DFT results

When Fe2Co3Ni3 (#99) is calculated with PET-OMat-S (machine-learned potential), the volume per atom is 11.0 Å3/atom. We ran rigid-ion Morse (force field) on BaSrTi2O6 (#107) (+3.6% shear strain between [100] and [001]) (remark: doubtful) and found that its E(ε) − E(0) is 6.473 meV per atom and its τ is 4.624 GPa. When Zr3Nb3C4 (#156) is calculated with LDA, the volume per atom is 13.9 Å3/atom. We ran PBE on HfN (#194) (+1.2% uniaxial strain along [0001]) and found that its volume per atom is 11.7 Å3/atom. When unstrained HfN (Fm-3m) is measured, the volume is 11.53 Å³/atom (diffraction). We ran LAK on KBiHf2S6 (P4/mmm) and found that its calculated smallest direct gap is 0.822 eV. We ran PBEsol on tetragonal BaTiO3 (P4mm) and found that its volume per atom is 12.8 Å3/atom. Measurements on BaTiO3 (P4mm) find a volume of 12.86 Å³/atom (diffraction). When Zr3TeSe3S2 (#146) is calculated with PBEsol (remark: doubtful: the gap is so narrow that the bands may be crossed or inverted), the calculated smallest direct gap is 0.708 eV. When Lu2InGaO6 (P-6m2) is calculated with LDA, the calculated E_gap is 2.04 eV. When Li3AgC2O6 (#12) (at 12 GPa) is calculated with PBEsol, the average electron effective mass is 1.02 mₑ. We ran SevenNet-l3i5 (machine-learned potential) on MnCoPd3Ni3 (#115) (remark: without LO-TO splitting) and found that its highest-frequency Γ mode without LO–TO splitting is 262 cm-1. We ran GFN1-xTB (tight binding) on PbSi3C2Ge2 (#156) (at 15 GPa) and found that its density of states N(E) averaged over approximately EF ± 0.2 eV is 0.209 states/eV per atom. When Hf2ZrC2N (#156) (-1.2% biaxial strain in the (0001) plane) is calculated with PET-OMat-S (machine-learned potential), the E(ε) − E(0) is 5.744 meV per atom and the ⟨σ∥⟩ (tension positive) is -6.274 GPa.